{"compound": "CoLuC", "space_group": "No. 131", "method": "DFT-PBEsol", "shear modulus G [GPa]": 71, "Young's modulus [GPa]": 187}
{"compound": "Mn3C", "space_group": "Pnma", "method": "DFT (r2SCAN)", "bulk modulus [GPa]": 116}
{"compound": "RuScNi2Ba4O12(01-15) surface", "space_group": "No. 160", "method": "r2SCAN+U", "remark": "may be polar", "surface energy per unit area [J/m2]": 1.06}
{"compound": "RuCoLiO4", "space_group": "No. 91", "method": "r2SCAN+U", "enthalpy of formation [eV/atom]": -1.51}
{"compound": "AuGeNbO5", "space_group": "No. 14", "method": "DFT (r2SCAN)", "crystal density [g cm⁻³]": 8.04, "energy above the lowest-energy combination of other phases [meV/atom]": 134, "crystal binding energy relative to isolated atoms [eV/atom]": 5.32}
{"compound": "CuAu-I-type PtMn", "method": "PBEsol+DMFT at 600 K with a fixed double counting, paramagnetic", "charge gap of the paramagnetic DMFT solution [eV]": 0.0, "max. local √⟨m_z²⟩ (DMFT) [μ_B]": 4.03, "largest dynamically screened local magnetic moment along a single axis in the paramagnetic phase (DMFT) [μ_B]": 3.93, "observed": "band gap = 0 eV (metallic, no gap)"}
{"compound": "Ni5SiB2(1 0 5) surface", "space_group": "No. 140", "system": "spin polarisation off", "method": "DFT (r2SCAN)", "surface energy per unit area [J/m2]": 2.24}
{"compound": "Mo13Ti3(0 1 3) surface", "space_group": "No. 38", "method": "DFT (r2SCAN)", "surface energy per unit area [J/m2]": 3.18}